1. SrZnCr(PO4)2 (P-1): r2SCAN+U density-of-states mass of conduction electrons 0.70 mₑ, effective density of states in the conduction band at 300 K 1.5e+19 cm⁻³, separation between the lowest conduction band and the next one of the same spin 0.13 eV, effective mass of a hole (m*<sub>h</sub>) 13 mₑ, valence band DOS mass 12 mₑ, effective valence band density of states (300 K) 1e+21 cm⁻³
2. Ba<sub>2</sub>Fe<sub>2</sub>LaO<sub>7</sub> (I4/mmm, No. 139): r2SCAN+U magnitude of the La quadrupole coupling constant 0.424 MHz, highest-frequency La NQR line 0.091 MHz, electric field gradient V<sub>zz</sub> at Fe -2.80 ×10²¹ V/m², asymmetry parameter of the electric field gradient at Fe 0.00
3. Cs<sub>3</sub>O<sub>8</sub>P<sub>2</sub>Pu (C2/m, No. 12): r2SCAN magnetic polarization J 0.23 T
4. Ag<sub>2</sub>SnY (Pmmn, No. 59): r2SCAN nearest-neighbour bond length d(Ag–Sn) 2.88 Å, nearest-neighbour bond length d(Y–Ag) 3.16 Å
5. MgIn2GeO6 (R3): r2SCAN K/μ 1.90, v<sub>l</sub> 6.63 km s⁻¹, transverse wave speed c<sub>T</sub> 3.69 km s⁻¹, Debye velocity 4.11 km s⁻¹, Debye temperature (Θ<sub>D</sub>) 550 K, lower limit of lattice thermal conductivity 1.6 W m-1 K-1
6. Mn<sub>2</sub>NbPt<sub>3</sub> (P4/mmm, No. 123): r2SCAN resistivity × MFP, worst axis 40.3 ×10⁻¹⁶ Ω m²
7. Al<sub>2</sub>La<sub>5</sub>Te<sub>2</sub> (Cmce, No. 64): r2SCAN+rVV10 magnetization M 0.29 μB/atom
8. Ca8Mg5Fe2Si16O48 (C2): HSE06 maximum absolute site-projected moment within Fe spheres 4.06 μ_B
9. FeNiAu (Imm2): r2SCAN resistivity × MFP, worst axis 10.8 ×10⁻¹⁶ Ω m², charge-current spin polarization P<sub>j</sub> 76 %
10. BGeTa<sub>4</sub> (P4/mcc, No. 124): r2SCAN magnitude of the Ge quadrupole coupling constant 57.0 MHz, highest-frequency Ge NQR line 9.50 MHz, electric field gradient V<sub>zz</sub> at B 1.16 ×10²¹ V/m², asymmetry parameter of the electric field gradient at B 0.00, magnitude of the B quadrupole coupling constant 1.14 MHz, highest-frequency B NQR line 0.571 MHz
11. AlCa<sub>2</sub>Ga<sub>2</sub> (C2/m, No. 12): r2SCAN interband contribution to ε<sub>2</sub> at 0.5 eV 29, interband contribution to ε<sub>2</sub> at 0.75 eV 22, interband contribution to ε<sub>2</sub> at 1 eV 21, interband contribution to ε<sub>2</sub> at 1.25 eV 26, interband contribution to ε<sub>2</sub> at 1.5 eV 26, interband contribution to ε<sub>2</sub> at 2 eV 20
12. Ba<sub>3</sub>Sb<sub>3</sub>Y (C2/c, No. 15): r2SCAN+rVV10 modulus of rigidity (G) 20.8 GPa, elastic modulus (E) 52.1 GPa, lateral contraction ratio ν 0.25, theoretical density 5.33 g/cm^3, B 34.9 GPa, Ranganathan–Ostoja-Starzewski anisotropy index 0.30
13. Ta2Zn3Ge (P63/mmc): r2SCAN E<sub>form</sub> -0.15 eV per atom
14. CoCs<sub>2</sub>S<sub>4</sub>Ti (Fddd, No. 70): r2SCAN+rVV10 shifted to the HSE06 gap lowest photon energy with direct absorption coefficient α<sub>dir</sub> ≥ 1 μm⁻¹ 3.40 eV, computed absorption threshold measured from the band-gap energy 0.17 eV, lowest photon energy with direct absorption coefficient α<sub>dir</sub> ≥ 10 μm⁻¹ 3.60 eV, direct optical absorption coefficient α at λ = 589 nm 0.00 per μm, theoretical maximum power conversion efficiency of a 0.5 μm thick solar cell from direct absorption 2.0 %
15. Ga<sub>3</sub>Mg<sub>5</sub>Sr<sub>2</sub> (Cmc2<sub>1</sub>, No. 36): r2SCAN Sr 4d partial density of states at the Fermi level per eV per Sr atom 0.53, Ga 4s partial density of states at the Fermi level per eV per Ga atom 0.020, Ga 4p partial density of states at the Fermi level per eV per Ga atom 0.77
16. AgAuF<sub>4</sub> (I4/mcm, No. 140): r2SCAN + spin-orbit coupling energy separation of the spin-split valence bands 0.00 meV, α (VB spin splitting) 0.00 eV Å, conduction-band spin splitting 0.00 meV, k-linear conduction-band spin-splitting coefficient 0.00 eV Å
17. Al<sub>2</sub>O<sub>6</sub>Sb (P4<sub>2</sub>/mnm, No. 136): r2SCAN CIE 1976 lightness 27, a* 9, CIELAB yellow-blue coordinate b* 0.00, CIE 1976 a,b chroma 9
18. AgPdSi<sub>2</sub>Sr (I-4m2, No. 119): r2SCAN CIE 1976 lightness 76, a* 3, CIELAB yellow-blue coordinate b* 14, CIE 1976 a,b chroma 14
19. P<sub>2</sub>S<sub>8</sub>SrTh (P4<sub>2</sub>/mbc, No. 135): r2SCAN+rVV10 E<sub>form</sub> -1.25 eV per atom
20. BaIn<sub>6</sub>Sr (Pmm2, No. 25): r2SCAN electric field gradient V<sub>zz</sub> at Ba -3.96 ×10²¹ V/m², asymmetry parameter of the electric field gradient at Ba 0.40, magnitude of the Ba quadrupole coupling constant 22.6 MHz, highest-frequency Ba NQR line 11.6 MHz, electric field gradient V<sub>zz</sub> at Sr -1.41 ×10²¹ V/m², asymmetry parameter of the electric field gradient at Sr 0.15
21. C<sub>22</sub>H<sub>30</sub>N<sub>4</sub>O<sub>6</sub> (P-1, No. 2): r2SCAN+rVV10 shifted to the HSE06 gap computed absorption threshold measured from the band-gap energy 0.06 eV, lowest photon energy with direct absorption coefficient α<sub>dir</sub> ≥ 10 μm⁻¹ 2.77 eV, direct optical absorption coefficient α at λ = 589 nm 0.00 per μm, theoretical maximum power conversion efficiency of a 0.5 μm thick solar cell from direct absorption 6.5 %
22. GeMn (P2<sub>1</sub>3, No. 198): r2SCAN electric field gradient V<sub>zz</sub> at Mn 1.43 ×10²¹ V/m², asymmetry parameter of the electric field gradient at Mn 0.48, magnitude of the Mn quadrupole coupling constant 11.4 MHz, highest-frequency Mn NQR line 3.28 MHz, electric field gradient V<sub>zz</sub> at Ge -9.25 ×10²¹ V/m², asymmetry parameter of the electric field gradient at Ge 0.27
23. Ag<sub>3</sub>LaS<sub>3</sub> (R-3, No. 148): r2SCAN density-of-states mass of conduction electrons 0.29 mₑ, effective density of states in the conduction band at 300 K 3.9e+18 cm⁻³, energy separation to the next conduction band 1.24 eV, effective mass of a hole (m*<sub>h</sub>) 1.3 mₑ, valence band DOS mass 3.0 mₑ, effective valence band density of states (300 K) 1.3e+20 cm⁻³
24. CdF<sub>8</sub>H<sub>2</sub>Mn (C2/m, No. 12): r2SCAN+U+rVV10 electron effective mass along c 3.2 mₑ, effective electron mass in the b direction 4.2 mₑ
25. GaO<sub>8</sub>RbSi<sub>3</sub> (P-1, No. 2): r2SCAN K/μ 2.07, v<sub>l</sub> 5.39 km s⁻¹, transverse wave speed c<sub>T</sub> 2.92 km s⁻¹, Debye velocity 3.26 km s⁻¹, Debye temperature (Θ<sub>D</sub>) 396 K, lower limit of lattice thermal conductivity 1.0 W m-1 K-1
26. PuMg2Bi2 (P-3m1): r2SCAN+rVV10 mean atomic volume 29.9 Å³ per atom
27. C49 Si<sub>2</sub>Ti (Cmcm, No. 63): r2SCAN (remark: metallic, and in good metals electrons carry most of the heat) electronic part of the thermal conductivity at 300 K derived from the electrical resistivity via the W–F law 43 W m-1 K-1, K/μ 1.17, v<sub>l</sub> 8.44 km s⁻¹, transverse wave speed c<sub>T</sub> 5.33 km s⁻¹, Debye velocity 5.87 km s⁻¹, Debye temperature (Θ<sub>D</sub>) 722 K, lower limit of lattice thermal conductivity 1.8 W m-1 K-1; vs experiment: Si2Ti (Fddd): longitudinal speed of sound 8.629 km/s (single crystal, Hill average of Nakamura's measured single-crystal elastic constants), transverse speed of sound 5.345 km/s (single crystal, Hill average of Nakamura's measured single-crystal elastic constants), mean speed of sound 5.894 km/s (single crystal, Hill average of Nakamura's measured single-crystal elastic constants), Debye temperature 727 K (single crystal, from elastic constants, Hill average of Nakamura's measured single-crystal elastic constants)
28. Cu<sub>2</sub>Ra<sub>2</sub>Se<sub>5</sub>Th (C2/m, No. 12): r2SCAN+rVV10 per-atom electron population of the occupied Cu(3d) states 9.8, DOS-weighted average of E − E<sub>VBM</sub> over occupied Cu 3d states -1.90 eV, per-atom electron population of the occupied Th(6d) states 2.4, per-atom electron population of the occupied Th(5f) states 0.6, DOS-weighted average of E − E<sub>VBM</sub> over occupied Th 5f states -1.85 eV, per-atom electron population of the occupied Se(4p) states 5.0
29. Hf<sub>2</sub>O<sub>5</sub>S<sub>2</sub>Tb<sub>2</sub> (I4/mmm, No. 139): r2SCAN (remark: 4f levels left out) energy above hull (E<sub>hull</sub>) 11 meV/atom, theoretical density 7.49 g/cm^3, DFT+SOC formation energy -3.401 eV per atom
30. Lu<sub>2</sub>O<sub>7</sub>Pd<sub>2</sub> (Fd-3m, No. 227): r2SCAN shifted to the HSE06 gap lowest photon energy with direct absorption coefficient α<sub>dir</sub> ≥ 10 μm⁻¹ 3.28 eV, direct optical absorption coefficient α at λ = 589 nm 0.00 per μm, theoretical maximum power conversion efficiency of a 0.5 μm thick solar cell from direct absorption 3.0 %
31. CoMnO<sub>4</sub> (P-1, No. 2): r2SCAN+U E<sub>form</sub> -1.33 eV per atom
32. Cd<sub>3</sub>(C<sub>4</sub>O<sub>4</sub>)<sub>2</sub>(OH)<sub>2</sub> (C2/m, No. 12): r2SCAN+rVV10 pressure coefficient of the band gap dE_g/dP 42.1 meV/GPa, computed bandgap volume deformation potential α<sub>V</sub> -1.96 eV, computed direct band gap deformation potential ∂E<sub>g</sub>,dir/∂ln V -2.27 eV, B 46.5 GPa